In experiments on YTaO4 (P2/c), the optical gap is 5.1 eV (at an unstated temperature, from absorption and luminescence, on a powder). DFT (PBE) gives a (010)-oriented surface of M'-type yttrium orthotantalate (10.8 Å thick film) a calculated energy gap of 4.2 eV. DFT (PBE) gives a freestanding sheet of ordered Mo<sub>0.5</sub>W<sub>0.5</sub>Te<sub>2</sub> a calculated energy gap of 1.0 eV. HSEsol predicts that MgSn2Ge3O6 (space group Pmm2) has a calculated energy gap of 1.3 eV. In experiments on bulk ScN (Fm-3m), the band gap is 0.9 eV. DFT-LDA gives a (11-20)-oriented surface of h-scandium mononitride (space group P6<sub>3</sub>/mmc, hexagonal) (5.5 Å thick film) a calculated energy gap of 1.0 eV.